DFT results

SevenNet-l3i5 (machine-learned potential) predicts that FeMnB₈ (P2/m, No. 10) has a shear modulus (VRH average) of 105.9 GPa and a modulus of elasticity (Hill average) of 277.9 GPa.
When unstrained MoP (P-6m2) is measured, the volume is 14.35 Å³/atom (diffraction). rev-vdW-DF2 gives MoP (P63/mmc) (+1% biaxial strain in the (0001) plane) a V/N of 15 Å³/atom.
MACE-MPA-0 (machine-learned potential) predicts that NiO (Fm-3m) (+1.6% biaxial strain in the (110) plane) (remark: not the ground state) has an E_strain of 6.128 meV/atom and a mean in-plane normal stress in the tension-positive convention of 6.399 GPa.
MACE-MPA-0 (machine-learned potential) gives GaYN₂ (P3m1, No. 156) a bulk modulus K of 96 GPa.